First-principles data

## YScInN3 [Imm2], (010) surface, 4.7 Å film
HSE results
computed energy gap: 2.32 eV

## Mo$_2$ZrHf$_3$N$_6$ [R3]
GGA-PBEsol results
computed energy gap: 0.00 eV

## NbSiAs [P4/nmm], (100)-oriented surface, 8.7 Å slab
DFT-LDA results
computed energy gap: 0.00 eV
lab value: bulk NbSiAs (P4/nmm): band gap 0 eV (a metal, no gap)

## LuF$_3$ [P-3m1], (11-20)-oriented surface, 7.7 Å slab
PW91 results
computed energy gap: 6.55 eV

## MoWS$_2$Te$_2$ [Cm], two-dimensional structure, 1-layer slab
r2SCAN+D3(BJ) results
computed energy gap: 1.41 eV

## ZnCdMgTe$_3$ [P3m1], (11-20)-oriented surface, 4.5 Å slab
HSE06@PBE results
computed energy gap: 3.04 eV

## NiCu, (101) film, about 8 Å thick ({111} on the underlying cubic axes), with Ag for the outermost Cu
GGA-PBE results
computed energy gap: 0.00 eV

## GeSiO$_4$ [Pmn2$_1$], (100)-oriented surface, 4.2 Å slab
HSE06@PBE results
computed energy gap: 1.88 eV

## tetragonal scheelite BiVO4 [I41/a], (001) surface, 8.7 Å film
HSE03 results
computed energy gap: 2.87 eV

## Ga$_3$CaSr$_2$Ge$_3$H$_3$ [R3]
HSE06@PBE results
computed energy gap: 0.96 eV

## HgCd$_2$S$_2$Se [P3m1]
HSE06@PBE results
computed energy gap: 0.96 eV

## V$_3$Sb$_2$ [R-3m]
MS2 results
computed energy gap: 0.00 eV
lab value: band gap 0 eV (a metal, no gap)

## AgHF$_2$ [R-3m], (10-10)-oriented surface, 8.9 Å slab
DFT-LDA results
computed energy gap: 0.76 eV

## ScGe$_2$SbSe$_5$ [P3m1]
GLLB-SC results
computed energy gap: 1.00 eV

## MgZnSSe [P3m1], (11-20) surface, 4.0 Å film
PBE0@PBE results
computed energy gap: 4.90 eV

## SnSi$_2$ [I4$_1$/amd], (101)-oriented surface, 8.0 Å film with H-terminated surfaces
PBE0 results
computed energy gap: 2.10 eV

## Al$_4$GaInN$_6$ [Cm]
PBE0@PBE results
computed energy gap: 4.18 eV

## SnPt3S2Se6, sheet
HSE03 results
computed energy gap: 1.65 eV

## Ti3Ta2NbC6 [C2/m], (100) surface, 14.0 Å film
PW91 results
computed energy gap: 0.00 eV

## ZrHfC$_2$ [P4/mmm], (110)-oriented surface, 4.7 Å slab
r2SCAN+SOC results
computed energy gap: 0.00 eV

## LiNa$_3$S$_4$ [P-6m2], (11-20)-oriented surface, 10.8 Å slab
HSE06@PBE results
computed energy gap: 2.20 eV

## InSn [I-4m2]
GGA-PBE results
computed energy gap: 0.00 eV
lab value: InSn (phase not stated): band gap 0 eV (a metal, no gap)

## Bi$_2$S$_2$Se, two-dimensional structure
r2SCAN+D3(BJ) results
computed energy gap: 1.34 eV

## HfSrCO [R3m]
HSE06@PBE results
computed energy gap: 1.87 eV

## TaNbWS6 [Cm], sheet, 1 layer
r2SCAN+rVV10 results
computed energy gap: 0.20 eV

## anti-K2NiF4-type Sr$_4$Sb$_2$O, (100)-oriented surface, 9.9 Å slab
PBE+D4 results
computed energy gap: 0.43 eV

## AlIn$_3$Sc$_2$N$_6$ [C2/m], (010)-oriented surface, 9.6 Å slab
HSE results
computed energy gap: 1.25 eV

## 2H delafossite InCuO$_2$, (11-20)-oriented surface, 6.6 Å slab
GGA-PBEsol results
computed energy gap: 0.38 eV

## orthorhombic GeSe, two-dimensional structure, layer count 2
HSE06@PBE results
computed energy gap: 1.51 eV
lab value: GeSe (Pnma): band gap 1.26 eV (nanostructure, 4 layers, diffuse reflectance)

## Ga$_4$AsP$_3$ [P-43m]
HSE results
computed energy gap: 1.96 eV
lab value: GaP0.75As0.25 (alloy, F-43m): band gap 2.12 eV (300 K, indirect, single-crystal epitaxial film, optical measurement)

## Ge$_2$Bi$_2$S$_2$Te$_3$ [Cm]
GLLB-SC results
remark: doubtful: the k-points may have missed a band edge, or a crossing of bands
computed energy gap: 0.50 eV

## alpha-PbO, two-dimensional structure, 1-layer slab
PW91 results
computed energy gap: 2.64 eV
lab value: bulk PbO (α-PbO litharge, tetragonal, P4/nmm): band gap 1.92 eV